SevenNet-l3i5 (machine-learned potential) run on Li2CaOTe [No. 123] finished: elastic modulus C44 = 31.29 GPa, VRH Poisson's ratio = 0.253, longitudinal sound velocity vl (polycrystalline) = 5.012 km s⁻¹, isotropic aggregate VS = 2.881 km s⁻¹, Debye temperature from elastic constants = 364.3 K
LDA (VWN) run on La2Y2O [P4/mmm] (remark: doubtful: it includes the strain energy of another functional's geometry) finished: formation energy referenced to the Pm-3m phases of La4O and Y4O = -19.38 meV per atom
TASK run on half-Heusler NbIrSn, ε_biax = -0.8% in the (001) plane finished: calculated energy gap = 0.98 eV
MACE-MPA-0 (machine-learned potential) run on NbAgIn2 [P4/mmm] finished: formation enthalpy = 0.06 eV atom⁻¹
DFT (LDA) run on bismuth oxyselenide [No. 139] finished: mean atomic volume = 17.8 Å³/atom [experimental value: volume 18.49 Å³/atom (diffraction)]
DFT-HSE06 run on yttrium disilicate [No. 12], lattice parameters set to Sc2Si2O7 values finished: calculated min. direct gap = 7.031 eV
spline MEAM (force field) run on bcc tungsten, +1.5% strain applied along the [110] axis finished: E_strained − E_unstrained = 4.550 meV per atom, σ_uniaxial (tensile > 0) = 5.958 GPa
DFT-PBEsol run on AlGa2PAs2 [No. 119] finished: calculated energy gap = 1.27 eV
CHGNet 0.3.0 (machine-learned potential) run on ordered Nb0.5Ta0.5 [No. 65] finished: mean atomic volume = 18.4 Å³/atom
DFT-HSE06 run on MoWSi2C4 [P3m1] (remark: without LO-TO splitting) finished: highest phonon wavenumber at q = 0 (without LO–TO splitting) = 840 cm-1
DFT-PBEsol run on ordered Ti0.5Hf0.5Si [No. 26] finished: mean atomic volume = 15.7 Å³/atom
SOGGA run on PbVO2H [No. 123] (remark: not the ground state; doubtful) finished: mean atomic volume = 11.2 Å³/atom
vdW-DF-cx run on MgY2O4 [No. 63] finished: mean atomic volume = 13.2 Å³/atom
DFT-PBEsol run on ordered Mg0.75Zn0.25Se [No. 166] (remark: without LO-TO splitting) finished: highest phonon wavenumber at q = 0 (without LO–TO splitting) = 326 cm-1
HISS+SOC run on HfTiZn [No. 129] finished: average DOS within approximately ±0.2 eV of the Fermi level = 0.499 states/eV per atom
HISS run on A15 V3Ge, -1.2% strain applied along the [110] axis finished: calculated energy gap = 0.00 eV [experimental value: unstrained V3Ge (A15, Pm-3n): band gap 0 eV (a metal, no gap)]
DD-RSH-CAM run on BaRaCaSeO6 [No. 216], lattice parameters set to BaRaCaTeO6 values finished: calculated energy gap = 5.19 eV
Stillinger-Weber (force field) run on CdHgZn2Se4 [No. 8], -2% strain applied along the [100] axis finished: E_strained − E_unstrained = 2.401 meV per atom, σ_uniaxial (tensile > 0) = -1.504 GPa
PET-OMAD-S (machine-learned potential) run on Ga2AlPTe3 [No. 8] finished: K0 = 42 GPa
DD-r²SCANH run on β-cristobalite silica [No. 122] finished: calculated min. direct gap = 10.58 eV [experimental value: SiO2 (P42/mnm): optical gap 8.75 eV (single crystal, 290 K, optical absorption threshold)]
DFT-PBEsol run on LaSc2AlN4 [No. 47] finished: lowest zone-center optical phonon frequency (negative if imaginary) = -296.6 cm-1
PBEsol+D3(BJ) run on CuHg2InTe4 [Cm], +2.4% biaxial strain in the (010) plane finished: calculated energy gap = 0.00 eV
PET-OMat-S (machine-learned potential) run on Sc5Co4Pd [No. 123] finished: formation enthalpy = -0.47 eV atom⁻¹
DFT-PBEsol run on WNi2 [No. 71] finished: mean atomic volume = 12.0 Å³/atom
DFT-PBEsol run on RbCu3TeSe [No. 156] finished: elastic modulus C13 = 13.53 GPa, elastic modulus C33 = 18.86 GPa, elastic modulus C44 = 16.53 GPa, VRH Poisson's ratio = 0.271, longitudinal sound velocity vl (polycrystalline) = 2.578 km s⁻¹, isotropic aggregate VS = 1.446 km s⁻¹
DFT-HSE06 run on ZrTiSi2 [Amm2] finished: calculated energy gap = 0.00 eV
BEEF-vdW run on PdTe2 [P-3m1] finished: average DOS within approximately ±0.4 eV of the Fermi level = 0.529 states/eV per atom
DFT-PBEsol run on KAlGeO4 [No. 82] finished: lowest zone-center optical phonon frequency (negative if imaginary) = 105.2 cm-1, mean high-frequency relative permittivity = 2.579, mean long-wavelength refractive index = 1.606, ne − no = -0.007
rMS-RPBEl run on CoPdNi4 [No. 10] (remark: doubtful: it includes the strain energy of another functional's geometry) finished: formation energy referenced to the I4/mmm phases of CoNi2 and PdNi2 = 20.11 meV per atom
rev-vdW-DF2 run on lutetium fluoride [No. 164] finished: mean atomic volume = 13.9 Å³/atom
DFT-PBEsol run on Mg2TiNbO6 [No. 146] finished: total magnetic moment per atom = 0.10 μ_B/atom
DFT-PBEsol run on K2CdSnS4 [No. 121], at 6 GPa finished: mean atomic volume = 21.2 Å³/atom